How well do first-principles methods describe ZnAs (Pbca)?

### Lattice thermal conductivity at 300 K
| source | value | notes |
|---|---|---|
| Boltzmann equation in r2SCAN+rVV10 | 3.51 W/(m K) | calculated |
| Boltzmann equation in r2SCAN | 3.3 W/(m K) | calculated |
| PET-MAD-S 1.6 (machine-learned potential) | 3.371 W/(m K) | calculated |
| Boltzmann equation in PET-MAD, on a structure that the potential relaxed and DFT didn't, by the Boltzmann equation in a learned potential | 3.34 W/(m K) | calculated |
| Boltzmann equation in the hybrid HSE06, by the Boltzmann equation in HSE06 | 3.12 W/(m K) | calculated |
| DFT-r2SCAN | 3.395 W/(m K) | calculated |
| PET-OMat-S (machine-learned potential) | 2.557 W/(m K) | calculated |
| Boltzmann equation in PBEsol | 2.86 W/(m K) | calculated |
| DFT-PBEsol | 2.828 W/(m K) | calculated |
| Slack's formula on r2SCAN's elastic constants | 5.37 W/(m K) | calculated |
| Boltzmann equation in the hybrid HSE06 | 3.2 W/(m K) | calculated |
| measured | 2 W/(m K) | thermal conductivity, 295 K, total conductivity measured at 2-400 K |

### Band gap
| source | value | notes |
|---|---|---|
| DD-r2SCANH with spin-orbit coupling | 0.88 eV | calculated |
| HSE12s | 0.95 eV | calculated |
| mBJ | 1.01 eV | calculated |
| PBE0 | 1.46 eV | calculated |
| DFT (LDA) | 0.18 eV | calculated |
| PBE0, on the r2SCAN structure | 1.46 eV | calculated |
| GW (G₀W₀@r2SCAN) | 0.87 eV | calculated |
| optB86b-vdW | 0.25 eV | calculated |
| PBE+D3 | 0.26 eV | calculated |
| rVV10 | 0.12 eV | calculated |
| DFT-r2SCAN | 0.62 eV | calculated |
| DFT-HSE06 | 0.90 eV | calculated |
| PBEsol+U | 0.49 eV | calculated |
| MS2 | 0.44 eV | calculated |
| measured | 0.9 eV | diffuse reflectance |

### Volume
| source | value | notes |
|---|---|---|
| revPBE | 20.62 Å³/atom | calculated |
| vdW-DF2 | 23.62 Å³/atom | calculated |
| optB86b-vdW | 19.57 Å³/atom | calculated |
| MACE-MPA-0 (machine-learned potential) | 20.4 Å³/atom | calculated |
| DFT-PBEsol | 19.01 Å³/atom | calculated |
| PBE0 | 19.63 Å³/atom | calculated |
| vdW-DF-cx | 19.2 Å³/atom | calculated |
| DFT (LDA) | 18.4 Å³/atom | calculated |
| HSEsol | 19.01 Å³/atom | calculated |
| PET-MAD-S 1.6 (machine-learned potential) | 19.41 Å³/atom | calculated |
| DFT-r2SCAN | 19.43 Å³/atom | calculated |
| DFT-HSE06 | 19.68 Å³/atom | calculated |
| r2SCAN+D4 | 19.16 Å³/atom | calculated |
| r2SCANh | 19.38 Å³/atom | calculated |
| measured | 19.46 Å³/atom | 100 K, diffraction |
| measured | 19.49 Å³/atom | 300 K, diffraction |